Calculated properties

Within MACE-MPA-0 (machine-learned potential), MnFePtNi (P4mm) is found to have an elastic stiffness coefficient c44 of 115.4 GPa.
Within PET-OMat-S (machine-learned potential), CoPt2Cu2 (R3m) is found to have an elastic stiffness coefficient c44 of 55.15 GPa.
RbPt2S3 (R-3m) was studied in MACE-MPA-0 (machine-learned potential), where its elastic stiffness coefficient c44 equals 5.69 GPa, its VRH Poisson's ratio equals 0.312, its longitudinal sound speed in the polycrystalline material equals 2.745 km/s, its shear sound speed (polycrystalline) equals 1.435 km/s and its Debye temperature from elastic wave velocities equals 162.8 K.
Mn2ZrSnO6 (R3) was studied in MACE-MPA-0 (machine-learned potential), where its elastic stiffness coefficient c44 equals 63.17 GPa, its VRH Poisson's ratio equals 0.332, its longitudinal sound speed in the polycrystalline material equals 6.821 km/s, its shear sound speed (polycrystalline) equals 3.420 km/s and its Debye temperature from elastic wave velocities equals 488.4 K.
In6PN5 (P31m) was studied in DFT-PBEsol (remark: doubtful), where its elastic stiffness coefficient c44 equals 40.70 GPa, its VRH Poisson's ratio equals 0.329, its estimated Vickers hardness (empirical correlation) equals 6.944 GPa, its longitudinal sound speed in the polycrystalline material equals 5.265 km/s, its shear sound speed (polycrystalline) equals 2.661 km/s and its Debye temperature from elastic wave velocities equals 346.6 K.
Within PET-OMat-S (machine-learned potential), GeCuTe2 (P4/mmm) is found to have an elastic stiffness coefficient c44 of 14.60 GPa, a VRH Poisson's ratio of 0.327, a longitudinal sound speed in the polycrystalline material of 3.482 km/s, a shear sound speed (polycrystalline) of 1.764 km/s and a Debye temperature from elastic wave velocities of 205.0 K.
In the lab, ScAlO3 (Pnma) shows a longitudinal speed of sound of 9.25 km/s (polycrystal, bulk density 4.15 g/cm3). In the lab, ScAlO3 (perovskite, Pnma) shows a transverse speed of sound of 5.72 km/s (isotropic aggregate value). ScAlO3 (R3c) was studied in SevenNet-0+D3(BJ) (machine-learned potential), where its elastic stiffness coefficient c44 equals 101.3 GPa, its VRH Poisson's ratio equals 0.283, its longitudinal sound speed in the polycrystalline material equals 8.920 km/s, its shear sound speed (polycrystalline) equals 4.909 km/s and its Debye temperature from elastic wave velocities equals 760.1 K.
ZnSiO3 (R32) was studied in MACE-MPA-0 (machine-learned potential), where its elastic stiffness coefficient c44 equals 78.84 GPa, its VRH Poisson's ratio equals 0.332, its longitudinal sound speed in the polycrystalline material equals 7.758 km/s, its shear sound speed (polycrystalline) equals 3.894 km/s and its Debye temperature from elastic wave velocities equals 621.0 K.
Al3As2Sb (P3m1) was studied in PET-OMAD-S (machine-learned potential), where its elastic stiffness coefficient c44 equals 29.96 GPa, its VRH Poisson's ratio equals 0.271, its estimated Vickers hardness (empirical correlation) equals 4.944 GPa, its longitudinal sound speed in the polycrystalline material equals 5.154 km/s, its shear sound speed (polycrystalline) equals 2.889 km/s and its Debye temperature from elastic wave velocities equals 327.9 K.
Within PET-OMat-S (machine-learned potential), HfWMoC2 (R3m) is found to have an elastic stiffness coefficient c44 of 116.0 GPa, a VRH Poisson's ratio of 0.273, a longitudinal sound speed in the polycrystalline material of 5.589 km/s, a shear sound speed (polycrystalline) of 3.125 km/s and a Debye temperature from elastic wave velocities of 443.7 K.
ReMoO6 (P4/mmm) was studied in PET-OMat-S (machine-learned potential), where its elastic stiffness coefficient c44 equals 100.0 GPa, its VRH Poisson's ratio equals 0.234, its longitudinal sound speed in the polycrystalline material equals 8.333 km/s, its shear sound speed (polycrystalline) equals 4.911 km/s and its Debye temperature from elastic wave velocities equals 676.0 K.
Measurements on unstrained NbN (Fm-3m) find a C44 of 117 GPa (295 K, neutron scattering), a Poisson's ratio of 0.26 (sound velocity) and a Debye temperature of 363 K (calorimetric, heat capacity). Measurements on unstrained NbN (hexagonal epsilon-NbN, P63/mmc) find a longitudinal speed of sound of 8.77 km/s (ceramic, 300 K, ultrasonic interferometry) and a transverse speed of sound of 4.91 km/s (ceramic, 300 K, ultrasonic interferometry). Within DFT-PBE, NbN (Fm-3m) (on the lattice of ZrN) is found to have an elastic stiffness coefficient c44 of 62.49 GPa, a VRH Poisson's ratio of 0.297, a longitudinal sound speed in the polycrystalline material of 6.287 km/s, a shear sound speed (polycrystalline) of 3.376 km/s and a Debye temperature from elastic wave velocities of 488.8 K.
Within MACE-MPA-0 (machine-learned potential), Na2TiMoO6 (P4/mmm) is found to have an elastic stiffness coefficient c44 of 69.99 GPa.
Within PET-MAD-S 1.6 (machine-learned potential), Tl2CdTiTe4 (I-42m) is found to have an elastic stiffness coefficient c44 of 10.73 GPa, a VRH Poisson's ratio of 0.288, a longitudinal sound speed in the polycrystalline material of 2.347 km/s, a shear sound speed (polycrystalline) of 1.280 km/s and a Debye temperature from elastic wave velocities of 132.8 K.
Within PET-OMAD-S (machine-learned potential), HfAgSn (P-62m) is found to have an elastic stiffness coefficient c44 of 52.91 GPa, a VRH Poisson's ratio of 0.383, a longitudinal sound speed in the polycrystalline material of 3.623 km/s, a shear sound speed (polycrystalline) of 1.579 km/s and a Debye temperature from elastic wave velocities of 195.2 K.
Ag3NbS4 (P-43m) was studied in DFT-PBEsol, where its elastic stiffness coefficient c44 equals 9.33 GPa, its VRH Poisson's ratio equals 0.289, its longitudinal sound speed in the polycrystalline material equals 3.372 km/s, its shear sound speed (polycrystalline) equals 1.836 km/s and its Debye temperature from elastic wave velocities equals 205.7 K.
Within MACE-MPA-0 (machine-learned potential), Be3CdO4 (I-42m) is found to have an elastic stiffness coefficient c44 of 107.1 GPa, a VRH Poisson's ratio of 0.296, a longitudinal sound speed in the polycrystalline material of 7.564 km/s, a shear sound speed (polycrystalline) of 4.073 km/s and a Debye temperature from elastic wave velocities of 649.9 K.
Within vdW-DF-C09, B2 CdAg is found to have an elastic stiffness coefficient c44 of 67.71 GPa and a VRH Poisson's ratio of 0.377.
In the lab, LuH2 (Fm-3m) shows a Debye temperature of 361 K. Within DFT-PBE, cubic lutetium dihydride is found to have an elastic stiffness coefficient c44 of 78.88 GPa, a VRH Poisson's ratio of 0.225, a longitudinal sound speed in the polycrystalline material of 4.322 km/s, a shear sound speed (polycrystalline) of 2.575 km/s and a Debye temperature from elastic wave velocities of 387.6 K.
Within SevenNet-l3i5 (machine-learned potential), TaVTe2 (R-3m) (remark: doubtful: it relaxed to a cell whose proportions differ from the given one's by over 8%) is found to have an elastic stiffness coefficient c44 of 18.94 GPa, a VRH Poisson's ratio of 0.414, a longitudinal sound speed in the polycrystalline material of 3.687 km/s, a shear sound speed (polycrystalline) of 1.415 km/s and a Debye temperature from elastic wave velocities of 169.0 K.
HgMg2SeTe2 (I-4m2) (in the HgCd2SeTe2 lattice) was studied in PET-OMAD-S (machine-learned potential), where its elastic stiffness coefficient c44 equals 16.05 GPa, its VRH Poisson's ratio equals 0.352, its longitudinal sound speed in the polycrystalline material equals 3.150 km/s, its shear sound speed (polycrystalline) equals 1.504 km/s and its Debye temperature from elastic wave velocities equals 158.2 K.
Within PBE+D3(BJ), rock salt indium(II) selenide is found to have an elastic stiffness coefficient c44 of 14.29 GPa.
CrVPt2Cd2 (R3m) was studied in PET-OMat-S (machine-learned potential) (remark: not the ground state), where its elastic stiffness coefficient c44 equals 16.10 GPa.
TaNbRu2 (P4/mmm) was studied in PET-OMat-S (machine-learned potential), where its elastic stiffness coefficient c44 equals 68.57 GPa, its VRH Poisson's ratio equals 0.350, its longitudinal sound speed in the polycrystalline material equals 5.159 km/s, its shear sound speed (polycrystalline) equals 2.477 km/s and its Debye temperature from elastic wave velocities equals 327.9 K.